EuZnSi (P63/mmc): calculated and measured properties

Lattice constant a: calculated: PBEsol 4.189 Å | lab: 4.302 Å (diffraction)
Volume: calculated: MACE-MPA-0 (machine-learned potential) 22.14 Å³/atom; HISS 23.19 Å³/atom; PBE 21.97 Å³/atom; HSE06 23.24 Å³/atom; r2SCAN 22 Å³/atom; PBEsol 20.69 Å³/atom; PBEsol+U 22.08 Å³/atom; MS-PBEl 21.66 Å³/atom | lab: 23.02 Å³/atom (diffraction)
Lattice constant c: calculated: PBEsol 8.152 Å | lab: 8.616 Å (diffraction)